DFT-HSE06 gives Ge2LuOs2 (I4/mmm, #139) a formation energy of -0.4 eV per atom.
PBEsol+DMFT predicts that CFe7InN (P4_2/mmc, #131) has a largest lasting moment of a d shell in the paramagnet of 2.705 μB and a largest instantaneous moment of a d shell of 2.887 μB.
vdW-DF-cx predicts that CrO10Si4Sr (P4/ncc, #130) has a magnetic moment of 0.2 μB per atom.
DFT-PBEsol gives CoNiSc6 (Pmmm, #47) a magnetic moment of 0.1 μB per atom.
DFT-r2SCAN gives AgGaO8SSe (Cm, #8) a median energy of the optical transitions of 10.54 eV.
DFT-HSE06 gives Cd2Hg2S3Se3Zn2 (P1, #1) (ordering with P1 symmetry, 50% of pairs unlike) a computed band gap of 1.2 eV.
DFT-r2SCAN predicts that MgZn5Se4Te2 (P31m) has a formation energy of -0.8 eV per atom.
GW (G0W0@r2SCAN) gives CrSe4Te2W2 (P3m1, #156) (under an applied pressure of 4 GPa) a computed smallest direct gap of 1.040 eV.
In the lab, Si (Fd-3m) shows a volume of 20.02 Å³/atom (298 K, diffraction). DFT-r2SCAN predicts that simple cubic Si has a volume of 16 Å³ per atom.
As measured, Xe (solid) has a band gap of 9.3 eV (direct). DD-PBE0 predicts that Xe (Fm-3m) has a computed band gap of 10.1 eV.
DFT-r2SCAN gives Al5CoIr4 (P4/mmm, #123) ((001)-plane biaxial strain: -1.2%) a magnetic moment of 0.1 μB per atom.
In experiments on P4Ru (r, CdP4 type, P21/c), the band gap is 0.38 eV (powder, 300 to 500 K, thermal gap, twice the resistivity activation energy, resistivity vs temperature). DFT-HSE06 gives P4Ru (C222_1, #20) a computed band gap of 1.5 eV.
PET-OMat-S (machine-learned potential) predicts that Zn4STe3 (P3m1) has an elastic constant C44 of 18.44 GPa, a Poisson's ratio (Hill average) of 0.294, a longitudinal speed of sound in a polycrystal of 3.801 km/s, a transverse speed of sound in a polycrystal of 2.053 km/s and an elastic Debye temperature of 226.8 K.
DFT-r2SCAN gives AuLuO2 (R-3m, #166) a computed band gap of 2.7 eV.
DFT-r2SCAN gives O8V3W (Cmmm, #65) ((001)-plane biaxial strain: +1%) a longest distance from W to its first shell of neighbours of 1.948 Å and a strain normal to the (001) plane of -0.713 %.
TM gives Cd4MnSe4Te (I-4, #82) a largest spin moment on one atom of 4.332 μB.
DFT-HSE06 predicts that wurtzite-stannite Cu2GeSe4Zn has a formation energy of -0.5 eV per atom.
GFN1-xTB (tight binding) predicts that Al4AsNP2 (Pm, #6) has an elastic Debye temperature of 433.2 K.
DFT-PBEsol gives Ag2AlBaMg (C2, #5) a volume of 24 Å³ per atom.
Experiment gives MnPd (P4/mmm) at ambient pressure a volume of 14.84 Å³/atom (diffraction). DFT-PBEsol predicts that MnPd (P4/mmm, #123) (under an applied pressure of 6 GPa) (remark: not the ground state) has a volume of 14 Å³ per atom.
DFT (LDA) predicts that C3H5P3O8 (Cmc21) has a computed smallest direct gap of 4.793 eV.
DFT-HSE06 gives Pb4CdS4Se (R3m) (on the lattice of Pb4GeS4Se) a computed smallest direct gap of 1.068 eV.
LAK gives AgI6MnSnTl (R3, #146) (remark: doubtful: it includes the strain energy of another functional's geometry) a formation energy of -0.8 eV per atom.
PET-OMat-S (machine-learned potential) predicts that AgSe2Sm (R-3m, #166) has an elastic constant C44 of 5.41 GPa and a Poisson's ratio (Hill average) of 0.389.
SOGGA11-X predicts that Cs2LiIrO6 (Fm-3m) has a computed band gap of 3.1 eV.
DFT-PBEsol gives ordered Ge0.5Sn0.5Pb3C3 (R3m, #160) a density of states within about 0.4 eV of the Fermi level of 0.272 states/eV per atom.
Measurements on unstrained CoGe2 (phase not stated) find a band gap of 0 eV (metallic, no gap). DFT-HSE06 gives CoGe2 (C2/m, #12) ((001)-plane biaxial strain: +3%) a computed band gap of 0.0 eV.
MACE-MPA-0 (machine-learned potential) predicts that NbO4Sr2 (I4/mmm, #139) has a lowest optical phonon at the zone centre (negative if imaginary) of 62.21 cm⁻¹.
DFT-HSE06 gives Ge2O6Ti (P-31m, #162) (keeping the ZrGe2O6 lattice) a computed smallest direct gap of 3.639 eV.
DFT-HSE06 gives ordered InAu2Sb0.5P0.5 (I4/mmm, #139) (remark: doubtful: it includes the strain energy of another functional's geometry) a formation energy of 0.1 eV per atom.
PET-OMat-S (machine-learned potential) gives Co2FeRh (C2/m, #12) an elastic Debye temperature of 456.8 K.
PET-MAD-S 1.6 (machine-learned potential) predicts that CuSe6Y3 (P-1, #2) (under uniaxial strain of +1% in the [001] direction) has a volume of 25 Å³ per atom.